Simulation summary

beta-ZrNiH in Cmcm | DFT-PBE | mean atomic volume 12 Å3/atom [expt.: volume 11.76 Å³/atom (diffraction)]
Ba2ScIrO6 in Fm-3m | DFT-PBE | mean atomic volume 14 Å3/atom
double perovskite Ba2ScTaO6 in Fm-3m | DFT-PBEsol | mean atomic volume 14 Å3/atom
Rb3YF6 in P21/c | DFT-r2SCAN | mean atomic volume 21 Å3/atom [expt.: Rb3YF6 (I4/mmm): volume 20.16 Å³/atom (diffraction)]
K3Na2Se4I in R-3m | r²SCAN+rVV10 | mean atomic volume 32 Å3/atom
CuMnO(SO4) in C2/c | DFT-r2SCAN | mean atomic volume 12 Å3/atom
Cu2FeGeS4 in P-4m2 | DFT-r2SCAN | mean atomic volume 19 Å3/atom [expt.: Cu2FeGeS4 (I-42m): volume 18.63 Å³/atom (diffraction)]
LaAgAu in Pnma, treated as non-magnetic | DFT-r2SCAN | mean atomic volume 24 Å3/atom